When AlGa$_{7}$Te$_{4}$Se$_{4}$ (P3m1) is calculated with r2SCAN+D3(BJ), the calculated largest gap near E$_{F}$ is 0.526 eV and the calculated highest occupied to lowest unoccupied eigenvalue gap is 0.526 eV.

We ran r²SCAN on Sc$_{6}$CN$_{2}$ (C2/m) and found that its shortest nearest-neighbor distance is 2.209 Å.

We ran HSE on a tin substitutional on copper ($\mathrm{Sn_{Cu}}$) (site 1 of 2) in copper thiophosphate (Pmn2$_{1}$) (on 1 of 12 sublattice sites) and found that its calculated largest gap near E$_{F}$ is 1.665 eV and its calculated highest occupied to lowest unoccupied eigenvalue gap is 0.000 eV.

We ran GGA-PBEsol on a neutral titanium vacancy ($\mathrm{V_{Ti}}$) in TiFr$_{4}$Se$_{4}$ (I-42m) (36-atom supercell, elemental reference states) and found that its defect formation enthalpy ΔH$_{f}$ is 7.5 eV.

In the lab, CdSiP2 (I-42d) shows a formation enthalpy of -108.8 kJ/mol. When cadmium silicon phosphide chalcopyrite is calculated with r2SCAN+D4 (remark: doubtful: it includes the strain energy of another functional's geometry), the formation energy per atom is -0.3 eV per atom.

We ran r²SCAN on BiSnCu$_{2}$Au$_{2}$ (I4mm) and found that its a is 4.249 Å, its unit cell dimension c is 12.75 Å, its density is 12.25 g cm⁻³, its average nearest-neighbor distance is 2.696 Å and its shortest nearest-neighbor distance is 2.608 Å.

When Ni$_{4}$Co (R-3m) is calculated with MEAM (force field), the Voigt–Reuss–Hill shear modulus is 93.05 GPa, the Young's modulus (Voigt–Reuss–Hill average) is 241.8 GPa, the C11 is 342.3 GPa, the C12 is 134.1 GPa, the C13 is 122.0 GPa and the C33 is 364.3 GPa.

We ran optB88-vdW on the Sn$_{2}$Ga$_{3}$PtY$_{3}$ (10-10) surface (P-62m) (18.8 Å slab) and found that its mean density of states in a window of roughly ±0.2 eV centred on E$_{F}$ is 0.401 states/eV per atom.

When a rhodium substitutional on cadmium ($\mathrm{Rh_{Cd}}$) in cadmium germanium phosphide chalcopyrite (on 1 of 8 sublattice sites) is calculated with SevenNet-l3i5 (machine-learned potential), the substitution energy E$_{sub}$ is 0.0 eV.

When LuInTeSe (Cm) is calculated with HSE, the mean atomic volume is 32 Å³/atom.

We ran rVV10 on a scandium substitutional on molybdenum ($\mathrm{Sc_{Mo}}$) (site 2 of 2) in Mo$_{2}$TiWS$_{8}$ (Pmm2) (on 1 of 4 sublattice sites) and found that its substitution energy E$_{sub}$ is -0.7 eV.

We ran DD-PBE0 on a copper substitutional on zinc ($\mathrm{Cu_{Zn}}$) in ZnMg$_{2}$SSe$_{2}$ (Cmc2$_{1}$) (on 1 of 8 sublattice sites) and found that its calculated largest gap near E$_{F}$ is 2.226 eV, its M$_{tot}$ per cell is 1 μB and its maximum site-projected spin moment is 0.474 μB.

We ran r2SCAN+D3(BJ) on a sheet of Hf3TiBi4 (Pmmn) (1 layer) and found that its workfunction is 4.4 eV.

We ran r²SCAN on the (10-11) surface of Pt4Cu (R-3m) (4.7 Å film) and found that its calculated energy band gap is 0.0 eV.

We ran GGA-PBEsol on CoHfGe (P-62c) and found that its a is 6.644 Å and its unit cell dimension c is 6.899 Å.

We ran HISS on the AuAgK$_{2}$S$_{2}$ (010) surface (C2/m) (6.3 Å slab) and found that its calculated minimum direct band gap is 3.486 eV.

We ran HISS on Mn3PtS8 (R-3m) and found that its m$_{h}$* (harmonic average over directions) is 1.046 m_e and its maximum site-projected spin moment is 3.552 μB.

We ran HSE on an iron substitutional on molybdenum ($\mathrm{Fe_{Mo}}$) in Mo$_{2}$WTiSi$_{8}$ (P4/mmm) (on 1 of 8 sublattice sites) and found that its mean density of states in a window of roughly ±0.4 eV centred on E$_{F}$ is 0.150 states/eV per atom.

When the SnCdNaKS$_{4}$ (100) surface (I-4) (17.4 Å slab) is calculated with PBEsol+D3, the ionization potential is 6.0 eV.

When an indium substitutional on scandium ($\mathrm{In_{Sc}}$) in CoScBN (P4/nmm) (on 1 of 8 sublattice sites) is calculated with DFT-LDA (remark: doubtful: it includes the strain energy of another functional's geometry), the substitution energy E$_{sub}$ is 5.3 eV.

When CuS2 (P21) is measured, the volume is 15.46 Å³/atom (293 K, diffraction). We ran GGA-PBEsol on copper disulfide (R-3m) and found that its mean atomic volume is 17 Å³/atom.

We ran HSE on the Ag$_{2}$Y$_{3}$Si$_{4}$ (010) surface (C2/m) (6.3 Å slab) and found that its workfunction is 3.8 eV.

We ran DFT-LDA on the BiSnIn$_{2}$Au (11-20) surface (P3m1) (9.0 Å slab) and found that its workfunction is 4.2 eV.

When a neutral nickel antisite on the platinum site ($\mathrm{Ni_{Pt}}$) in AlNiPtLa (R3m) (32-atom supercell, elemental reference states) is calculated with HSE (remark: doubtful: it includes the strain energy of another functional's geometry), the defect formation enthalpy ΔH$_{f}$ is 1.6 eV.